Simulation summary

Crystal	Symmetry	Case	Theory	Average volume per atom [Å³/atom]	expt.
platinum monosilicide	P6₃/mmc, #194	-	PET-OMat-S (machine-learned potential)	16.1	PtSi (Pnma): volume = 14.79 Å³/atom (diffraction)
Cu₃AsS₃Se	Cm, #8	-	DFT (PBEsol)	18.7	-
LiIn2GaI4	P2/m	-	PET-OMat-S (machine-learned potential)	37.7	-
Nb₆MoPd	Cmmm, #65	-	r2SCAN meta-GGA	17.3	-
SrCaPd2Al4Si2	C2	-	r2SCAN meta-GGA	19.1	-
AgPd₂Zn	Fm-3m, #225	-	MACE-MPA-0 (machine-learned potential)	15.7	-
Sn₂TeO₆	P-31m, #162	-	r2SCAN+D3(BJ)	13.9	-
Ga₂Al₃P₅	R3m, #160	uniaxial strain ∥ [11-20]: +1.2%	PET-MAD-S 1.6 (machine-learned potential)	20.5	-
Sc₂Cu₂Al₂InSn	Cmmm, #65	biaxial ε_∥ = +1.5%, (100) plane	r2SCAN meta-GGA	18.1	-
MoW₃Te₈	Imm2, #44	biaxial ε_∥ = -1%, (010) plane	rev-vdW-DF2	25.1	-
Li₅PTe	P4/mmm, #123	-	MACE-MPA-0 (machine-learned potential)	17.3	-
Ta4Ti5	I4/mmm	-	PET-OMAD-S (machine-learned potential)	16.9	-
Fe₃Al₂	Fdd2, #43	biaxial ε_∥ = -1.6%, (010) plane	MEAM (force field)	12.4	-
Pb₃HgTe₄	P4/mmm, #123	at a pressure of 2 GPa	SCAN	31.3	-
VMo2Si3C6	P3m1	+2% uniaxial strain along [1-100]	r2SCAN meta-GGA	11.4	-
Au₂BiSe	R-3m, #166	-	DFT (PBEsol)	22.3	-
Ti₄CoPd	P4/mmm, #123	-	r2SCAN meta-GGA	15.2	-
K4CuCl5	R3m	-	MACE-MPA-0 (machine-learned potential)	37.8	-
TaW₃S₇Se	P3m1, #156	-	r2SCAN+D3(BJ)	18.6	-
Ta3NbMo2	I4/mmm	+1% biaxial strain in the (001) plane	r2SCAN meta-GGA	17.3	-
Al₃Se₂S	P3m1, #156	-	HSE06+D3(BJ)	22.7	-
calcium wolframate	I4₁/a, #88	-	PET-MAD-S 1.6 (machine-learned potential)	13.0	volume = 13.02 Å³/atom (298 K, diffraction)
CsRbNaAs	P6₃mc, #186	at a pressure of 1 GPa	r2SCAN+D3(BJ)-ATM	35.1	-
Ag₅Au₂	I4/mmm, #139	biaxial ε_∥ = +1%, (100) plane	DFT (PBEsol)	16.9	-
Ag₇Ga₂	P-3m1, #164	-	r2SCAN meta-GGA	17.1	-
Y3Pd2Al7	R-3m	+2% uniaxial strain along [0001]	DFT (PBEsol)	18.7	-
Ge₂H₆O₂Se	Cmcm, #63	-	rVV10	13.5	-
InBN₂	C2/m, #12	-	rev-vdW-DF2	11.2	-
Cu₂MoSe₄	C2, #5	-	r2SCAN+rVV10	22.8	-
Ti₃Cu₂AgS₈	R-3m, #166	-	PET-OMat-S (machine-learned potential)	18.5	-
Cd₄ZnHgSe₅Te	Cm, #8	-	DFT (PBEsol)	28.3	-
VPd₂	Immm, #71	-	PET-MAD-S 1.6 (machine-learned potential)	14.1	volume = 14.18 Å³/atom (diffraction)